DFT results

| Formula | Space group | Case | Method | Remark | Result | expt. |
|---|---|---|---|---|---|---|
| trigonal C4Si3Ta | No. 156 | - | r²SCAN | - | density of states within about 0.2 eV of the Fermi energy 0.277 states/eV per atom | - |
| antifluorite Li2S | No. 225 | (111) plane strained biaxially by +1.2% | AM05 | - | V/N 16 Å³ per atom | unstrained Li2S (Fm-3m): volume = 15.62 Å³/atom (diffraction) |
| rock-salt NSc | No. 225 | - | LDA | - | density of states within about 0.2 eV of the Fermi energy 0.034 states/eV per atom | - |
| CsO | Immm | +2.4% biaxial strain in the (001) plane | PET-MAD-S 1.6 (machine-learned potential) | - | strain energy 4.881 meV/atom; average in-plane stress (tensile positive) 1.212 GPa | - |
| AgCl6Cs2In double perovskite | - | - | PBEsol | doubtful | average electronic part of the relative permittivity 3.991; n_avg (long-wavelength limit, mean over directions) 1.998 | - |
| rock-salt PbTe | - | (001) plane strained biaxially by +0.75% | PBE0 | - | computed band gap 1.6 eV | unstrained PbTe (Fm-3m): band gap = 0.3 eV (298 K) |
| cubic GaGeLi | No. 216 | fixed LiAlGe cell | vdW-DF-cx | - | density of states within about 0.2 eV of the Fermi energy 0.027 states/eV per atom | - |
| NaCl-type CdSe | - | - | r²SCAN | - | V/N 23 Å³ per atom | CdSe (P63mc): volume = 28.05 Å³/atom (diffraction) |
| rhombohedral HgSe2Zn | No. 160 | - | PBEsol | without LO-TO splitting | highest-frequency Γ mode without LO–TO splitting 209 cm-1 | - |
| tetragonal AlNiPt | No. 107 | - | PBEsol | - | density 12.14 g/cm3; average nearest-neighbor distance 2.474 angstrom; lattice parameter along the a axis 2.865 angstrom; c 9.355 angstrom; average nearest-neighbor distance at the 14-coordinate Pt site 2.750 angstrom | - |
| Al3PAs2 | P3m1 | +1% biaxial strain in the (10-10) plane | GFN1-xTB (tight binding) | - | V/N 22 Å³ per atom | - |
| cubic GeRu2Si | No. 225 | - | PBEsol | - | second-order elastic constant C44 69.07 GPa; Drude plasma energy ħω_p averaged over directions 6.151 eV; ρ × λ (directional average) 14.67 10⁻¹⁶ Ω m²; Poisson's ratio from the Hill-averaged bulk and shear moduli 0.329; polycrystalline longitudinal sound velocity 6.347 km/s; aggregate shear-wave velocity V_S 3.204 km/s | - |